Compound & Space group & System & measured & Method & Result \\
\hline
Bi(N$_3$)$_3$ & R-3, no. 148 & - & - & r2SCAN+rVV10 & shear elastic modulus 14 GPa; modulus of elasticity 36 GPa \\
LaCu2O4 & C2/c & - & - & DFT (r2SCAN) & volume per atom 12.0 A^3/atom \\
α-La$_2$W$_2$O$_9$ & - & interstitial Cu atom & - & r2SCAN, against HSE06's band edges & donor ionization energy ΔE$_D$ from the conduction band edge 0.26 eV; acceptor ionisation energy (E$_A$ − E$_V$) 4.23 eV; depth of the defect's deepest level from the nearer band edge 1.76 eV \\
Ir2ZrSi & Cmcm & - & - & DFT (r2SCAN) & mass density 13.48 g cm⁻³; energy relative to competing phases 35 meV/atom; atomisation energy per atom 7.16 eV per atom; DOS at the Fermi level 0.56 per eV per atom \\
HgGa$_4$As$_4$S & R3m, no. 160 & - & - & r2SCAN+rVV10 & mass density 5.85 g cm⁻³; energy relative to competing phases 16 meV/atom; atomisation energy per atom 3.22 eV per atom \\
Ce$_2$Co$_3$Ge$_5$ & Ibam, no. 72 & - & - & DFT (r2SCAN) & mass density 8.16 g cm⁻³; energy relative to competing phases 2 meV/atom; atomisation energy per atom 4.69 eV per atom; DOS at the Fermi level 0.65 per eV per atom \\
Zn$_{17}$RhW$_{18}$N$_{36}$ & C2/m, no. 12 & - & - & r2SCANh & computed band gap E$_g$ 0.73 eV \\
PbY$_2$I$_2$ & R-3m, no. 166 & - & - & r2SCAN+rVV10 & B$_0$ 25 GPa \\
Mn2FeGaN & C2/m & - & - & DFT (r2SCAN) & shear elastic modulus 79 GPa; modulus of elasticity 196 GPa \\
Ni$_2$Mo$_3$O$_8$ & P6$_3$mc, no. 186 & - & - & r2SCAN+U & shear elastic modulus 63 GPa; modulus of elasticity 170 GPa \\
BaSr$_4$O$_5$ & I4/m, no. 87 & - & - & DFT (r2SCAN) & B$_0$ 89 GPa \\
BiTa$_7$O$_{19}$ & P-6c2, no. 188 & interstitial P atom & - & the study of a defect (r2SCAN, against HSE06's band edges) & defect formation energy at mid-gap under the most favorable growth conditions 2.03 eV; energy to form the interstitial from its elemental reservoir at a mid-gap Fermi level -0.51 eV \\
HoIn$_{15}$Sb$_{16}$ & Cm, no. 8 & (021) face & - & r2SCAN+rVV10 & surface energy γ 0.50 J/m2 \\
Sc$_2$AsS & R-3m, no. 166 & - & - & DFT (r2SCAN) & volume per atom 19.1 A^3/atom \\
In$_3$AsP$_2$ & Cc, no. 9 & - & - & hybrid DFT (HSE06) & formation energy -0.34 eV per atom \\
Pt$_3$In$_4$ & R-3m, no. 166 & - & - & DFT (r2SCAN) & shear elastic modulus 21 GPa; modulus of elasticity 59 GPa \\
TlAsSe3 & R3m & - & - & r2SCAN+rVV10 & total magnetic moment per atom 0.00 μ_B/atom \\
Cd3Se2S & Cc & - & - & r2SCAN+rVV10 & total magnetic moment per atom 0.00 μ_B/atom \\
Np2Ru3Ge & R-3m & - & - & DFT (r2SCAN) & computed band gap E$_g$ 0.00 eV \\
hexagonal WSi2 & P6222 & - & - & DFT (r2SCAN) & clamped-ion permittivity ε$_∞$ computed with the r2SCAN functional 26.14 \\
K$_2$Cd$_2$O$_3$ & P2$_1$/c, no. 14 & - & volume 18.24 Å³/atom (diffraction) & DFT (r2SCAN) & volume per atom 18.2 A^3/atom \\
Fe$_2$AlB$_2$ & Cmmm, no. 65 & - & - & DFT (r2SCAN) & formation energy -0.31 eV per atom \\
Ca$_3$MgSe$_4$ & P4/mmm, no. 123 & - & - & r2SCAN+rVV10 & mass density 3.90 g cm⁻³; energy relative to competing phases 34 meV/atom; atomisation energy per atom 4.49 eV per atom \\
CaMnSi2O6 & C2/c & (010) surface & - & r2SCAN+U & surface energy γ 0.96 J/m2 \\